Computed values

compound & symmetry & case & theory & remark & result & measured \\
\hline
Cd3Zn4Se7 & R3 & - & HSE06 & without LO-TO splitting & highest zone-center phonon 210 cm⁻¹ & - \\
orthorhombic LaTaO$_{4}$ & - & - & DD-RSH-CAM & - & calculated band gap 6.22 eV & - \\
B$_{4}$P$_{3}$N & Imm2, No. 44 & +3% (010) biaxial strain, out-of-plane dimension fixed & DD-RSH-CAM & - & calculated smallest direct gap 1.256 eV & - \\
stannite-type Cu$_{2}$ZnGeSe$_{4}$ & - & - & HSE03 & - & calculated smallest direct gap 0.636 eV & Cu2ZnGeSe4 (I-4): band gap = 1.38 eV (powder, diffuse reflectance) \\
Mg$_{6}$ZnO$_{7}$ & Immm, No. 71 & - & r²SCAN & - & electron effective mass 0.39 electron masses & - \\
PdAuAgIn & P4$_{2}$/mmc, No. 131 & - & SevenNet-0 (machine-learned potential) & - & lowest optical phonon at the zone centre (negative if imaginary) 48.72 cm⁻¹ & - \\
Mg$_{3}$Pt$_{2}$Cu & Cmmm, No. 65 & - & AM05 & - & formation energy -0.53 eV per atom & - \\
Hf$_{2}$O & P$\bar{3}$m1, No. 164 & - & HSE12s & - & density of states within about 0.2 eV of the Fermi level 0.193 states/eV per atom; mean Fermi velocity 7.726 10⁵ m/s & - \\
ordered Ga$_{0.2}$Al$_{0.8}$P & R3m, No. 160 & - & r²SCAN+D3(BJ) & - & volume 20.2 Å³ per atom & - \\
SnTi$_{2}$Te$_{6}$ & P$\bar{3}$1m, No. 162 & - & vdW-DF3-opt1 & - & formation energy -0.48 eV per atom & - \\
InGa$_{5}$P$_{3}$Bi$_{3}$ & P3m1, No. 156 & - & r²SCAN & - & density 6.139 g/cm³; mean distance to the nearest neighbour 2.525 Å; lattice constant a 4.186 Å; lattice constant c 21.09 Å; mean distance from the Bi site to its 4 nearest neighbours 2.717 Å & - \\
InGaAsSb & P4mm, No. 99 & (001) plane strained biaxially by +1.5% & HSE06 & - & calculated band gap 0.00 eV & - \\
Li$_{2}$SnSSe$_{2}$ & Imm2, No. 44 & - & LDA & - & electron effective mass 0.27 electron masses & - \\
Y3Fe2Cd & P4/mmm & - & r²SCAN & doubtful: it relaxed to a cell whose proportions differ from the given one's by over 8% & elastic constant C13 40.19 GPa; elastic constant C33 97.81 GPa; elastic constant C44 34.38 GPa; largest spin moment on one atom 2.799 μB; Poisson's ratio (Hill average) 0.278; longitudinal speed of sound in a polycrystal 4.149 km/s & - \\
Ga$_{3}$AlP$_{3}$Sb & Amm2, No. 38 & - & GFN1-xTB (tight binding) & - & elastic Debye temperature 334.1 K & - \\
Ca$_{3}$SiO & Imma, No. 74 & -3.6% [010] uniaxial strain & HSE06 & - & calculated band gap 0.29 eV & unstrained Ca3SiO (Imma): band gap = 0.87 eV (powder, diffuse reflectance) \\
LaCoNiAs$_{2}$ & I$\bar{4}$m2, No. 119 & -2% [001] uniaxial strain & HSE06 & doubtful; without LO-TO splitting & highest zone-center phonon 220 cm⁻¹ & - \\
BaCaAs2 & P-6m2 & -2% uniaxial strain along [1-100] & LDA & - & lowest optical phonon at the zone centre (negative if imaginary) 97.42 cm⁻¹ & - \\
CsScTe2 & C2/c & - & PBEsol & - & bulk modulus 11 GPa & - \\
RbCsS & P4/nmm, No. 129 & - & HSE06 & - & formation energy -0.97 eV per atom & - \\
RbNaI$_{2}$O$_{6}$ & Pm, No. 6 & - & r²SCAN & - & lowest optical phonon at the zone centre (negative if imaginary) -56.36 cm⁻¹ & - \\
PdCu$_{2}$ & C2/m, No. 12 & - & HSE06 & - & density of states within about 0.2 eV of the Fermi level 0.210 states/eV per atom & - \\
BeCa$_{3}$O$_{4}$ & I$\bar{4}$2m, No. 121 & - & PBEsol & doubtful & hole mass (harmonic mean over directions) 6.906 m_e & - \\
TiRuNiAl & F$\bar{4}$3m, No. 216 & - & HSE06 & without LO-TO splitting & highest zone-center phonon 327 cm⁻¹ & - \\
MgLiVO$_{4}$ & Cmcm, No. 63 & - & LDA & doubtful: it includes the strain energy of another functional's geometry & formation energy -2.83 eV per atom & - \\
Co$_{2}$PdPt$_{5}$ & I4/mmm, No. 139 & -1.2% [001] uniaxial strain & MS0 & doubtful: the run may have ended in a false, metastable or unconverged electronic or spin state & magnetic moment 0.63 μB per atom & - \\
ZrAgInSn & Pmmm, No. 47 & - & PET-OMAD-S (machine-learned potential) & without LO-TO splitting & highest zone-center phonon 200 cm⁻¹ & - \\
InVO$_{4}$ & Cmcm, No. 63 & +1.6% [100] uniaxial strain & HSE06+BSE & - & binding energy of the lowest direct exciton 1.038 eV; energy of the lowest bright exciton 3.756 eV; refractive index at 589 nm with excitons 2.105 & - \\
Zr$_{2}$Ag$_{3}$ & P4/nmm, No. 129 & +2% (100) biaxial strain, out-of-plane dimension fixed & r²SCAN & - & calculated band gap 0.00 eV & - \\
In$_{5}$N$_{4}$P & R3m, No. 160 & -2.25% [0001] uniaxial strain & r²SCAN & - & density of states within about 0.2 eV of the Fermi level 0.066 states/eV per atom; energy relative to the unstrained cell 4.993 meV/atom; uniaxial stress, positive in tension -3.999 GPa & - \\
ordered SnS$_{0.2}$Se$_{0.8}$ & I4/mmm, No. 139 & - & LDA & doubtful: it includes the strain energy of another functional's geometry & formation energy -0.45 eV per atom & - \\
WVSi$_{2}$ & P$\bar{6}$m2, No. 187 & - & PBEsol & doubtful: two programs disagree under PBEsol & resistivity from phonons at 300 K (in the basal plane) 20.12 μΩ cm; electron-phonon coupling constant λ 0.376 & - \\